rhombohedral Sb₃Se₄ (R3̄m), sheet, 1-layer slab; DFT-LDA; energy of cleavage: 0.30 J/m^2
CoAl (P3m1); MS-PBEl; near-Fermi-level density of states (DOS, window half-width ≈ 0.4 eV): 0.572 states/eV per atom; spin polarization ratio near the Fermi energy: -31.41 %; largest atomic spin magnetic moment: 1.937 μ_B
hexagonal Ti₄GeC₂Bi (P6̄m2), neutral Bi-on-Ti antisite (BiTi) (site 2 of 2), 32 atoms/cell; GGA-PBEsol; near-Fermi-level density of states (DOS, window half-width ≈ 0.4 eV): 0.588 states/eV per atom
orthorhombic Pt₆Ni₅Si(010) surface (Cmmm), slab thickness = 11.5 Å; r2SCAN+rVV10; calculated energy gap: 0.00 eV
trigonal LiYCu₂P₂(101̄0) surface (P3̄m1), slab thickness = 3.4 Å; HSE (remark: doubtful: it includes the strain energy of another functional's geometry); surface energy σ: 1.48 J/m^2
trigonal TiSn₃SSe₇ (P3m1), Se-site N (NSe) (site 4 of 7), 1 in every 28 substituted; r2SCAN+rVV10; total magnetic moment per cell: 1 μ_B; largest atomic spin magnetic moment: 0.752 μ_B
tetragonal MgGa₂ (I4/mmm); PBEsol+D3(BJ); near-Fermi-level density of states (DOS, window half-width ≈ 0.2 eV): 0.381 states/eV per atom; mean carrier speed at the Fermi energy: 11.54 10⁵ m/s
trigonal SrCaAu₂Ga₂(112̄0) surface (P3̄m1), slab thickness = 9.1 Å; rev-vdW-DF2 (remark: doubtful: it includes the strain energy of another functional's geometry); surface energy σ: 1.01 J/m^2
tetragonal BeCdSn₂As₄ (I4̄2m), Be-site Li (LiBe), 1 in every 5 substituted; r²SCAN; a-axis length: 5.899 Å; lattice parameter c: 11.65 Å; avg. dopant–NN distance (4 neighbors): 2.432 Å; change in average atomic volume: 1.274 %
monoclinic In₂Al₃Ga₃P₆Sb₂ (Cm); DFT-LDA (remark: doubtful: it includes the strain energy of another functional's geometry); alloy formation enthalpy from the P3m1 parent compounds InGa₃P₃Sb and InAl₃P₃Sb: 2.746 meV atom⁻¹
rhombohedral Sc₆ReO₁₂(112̄0) surface (R3̄), slab thickness = 9.2 Å; HISS; E_vac − E_VBM: 4.48 eV
tetragonal Sc₂Ge (P4/nmm), Ge-site Sn (SnGe), 1 in every 8 substituted; GGA-PBEsol; near-Fermi-level density of states (DOS, window half-width ≈ 0.4 eV): 0.928 states/eV per atom
rhombohedral ZnHfN₂ (R3̄m); LAK; calculated energy gap: 1.80 eV
rhombohedral CsNiF₃ (R3m); GGA-PBEsol; largest atomic spin magnetic moment: 1.643 μ_B; vs experimental value: CsNiF3 (P63/mmc): ordered moment = 2.26 μB (for Ni, neutron diffraction)
tetragonal Hf₂N₂O (I4/mmm); r2SCAN+rVV10; calculated energy gap: 2.40 eV
CdGa2GeO6 (C2/c); HSE; m_e*: 0.31 m₀
AgAlO2 (P63/mmc), Pd substituting for Al, 1 in 8; HSE; calculated largest energy gap near the Fermi level: 1.459 eV; vs experimental value: undoped AgAlO2 (orthorhombic β, Pna21): band gap = 2.95 eV
hexagonal Y₂NiAs₂(112̄0) surface (P6₃/mmc), slab thickness = 6.1 Å; r²SCAN; E_vac − E_VBM: 3.87 eV
ScV2B6 (P6/mmm); DFT-LDA; near-Fermi-level density of states (DOS, window half-width ≈ 0.2 eV): 0.312 states/eV per atom
triclinic HfZrTi₂S₈ (P1̄); r2SCAN+rVV10+SOC (remark: doubtful: it includes the strain energy of another functional's geometry); formation enthalpy: -1.72 eV/atom
NbIrIn (P-62m), (10-10) surface, 20.0 Å film; r2SCAN+D3(BJ)+SOC (remark: doubtful: it includes the strain energy of another functional's geometry); surface energy σ: 2.50 J/m^2
hexagonal La₂PdAgGe₂ (P6̄m2), neutral Pd-site vacancy (VPd), 24 atoms/cell; r²SCAN; near-Fermi-level density of states (DOS, window half-width ≈ 0.4 eV): 0.548 states/eV per atom
orthorhombic Au₃SnBiSb (Cmcm); r²SCAN; average volume per atom: 24.0 Å³ per atom
tetragonal Pd₂Ge (I4/mmm), neutral Pd-on-Ge antisite (PdGe), Pd-rich limit, 24-atom supercell; r²SCAN; ΔE_f: 0.61 eV